crystal, symmetry, case, functional, remark, result, experiment
orthorhombic BiAlO₃, Pcca, "(001) surface plane, 19.6 Å slab", DFT-r2SCAN, -, electron affinity (EA) 3.63 eV, -
tetragonal Zr₂Co, I4/mcm, "zirconium-site hafnium, 1 in every 16 substituted", vdW-DF3-opt1, -, D(E) averaged from about 0.4 eV below to about 0.4 eV above EF 1.133 states/eV per atom, -
tetragonal Zr₄N₃, I4/mmm, -, DFT-PBEsol, -, average volume per atom 13.5 Å³ per atom, -
delta-GaSe, P63mc, "sheet, 1 layer", HSE06@PBE, -, electron affinity (EA) 3.33 eV, GaSe (phase not stated): electron affinity 3.35 eV
tetragonal WFe₂Ni, I4̄m2, "(100) surface plane, 7.2 Å slab", DFT-r2SCAN, -, D(E) averaged from about 0.2 eV below to about 0.2 eV above EF 0.804 states/eV per atom; spin polarisation in the vicinity of the Fermi level -45.69 %; max. atomic spin moment ms 3.078 μB, -
monoclinic Cs₂TeO₂F₄, C2/m, -, MS-PBEl, doubtful: it includes the strain energy of another functional's geometry, heat of formation -2.01 eV atom⁻¹, -
HgZnTe2, Pmn21, "(100) surface, 4.4 Å film", mBEEF, doubtful: it includes the strain energy of another functional's geometry, surface formation energy 0.13 J/m², -
cubic Cs₂NaVCl₆, Fm3̄m, "chlorine-site tellurium, 16.7% Te doping", DFT-HSE06, -, net spin magnetisation per cell 1 μB; max. atomic spin moment ms 1.934 μB, -
tetragonal Pt₄Au₅, I4/mmm, "(110) surface plane, 6.0 Å slab", DFT-r2SCAN, -, computed energy band gap 0.00 eV, -
tetragonal Zn₂SnSe₄, I4̄2m, "tin-site titanium, 1 in every 5 substituted", DFT-HSE06, -, substitutional energy -1.69 eV, -
orthorhombic CaO₂, Pna2₁, -, DFT-HSE06, -, lattice parameter along the a axis 7.098 Å; cell parameter along the b axis 3.600 Å; lattice parameter c 5.899 Å; crystal density 3.176 g/cm^3; average nearest-neighbor distance ⟨dNN⟩ 1.776 Å; closest atom–atom distance 1.476 Å, "a = 7.103, b = 3.594, c = 5.926 Å (synchrotron powder X-ray diffraction, on the paper's own axes); CaO2 (I4/mmm): density 3.23 g/cm³"
trigonal NbGe₂, P3₂12, "germanium-site zinc, 1 in every 18 substituted", DFT-PBEsol, -, D(E) averaged from about 0.4 eV below to about 0.4 eV above EF 0.340 states/eV per atom, -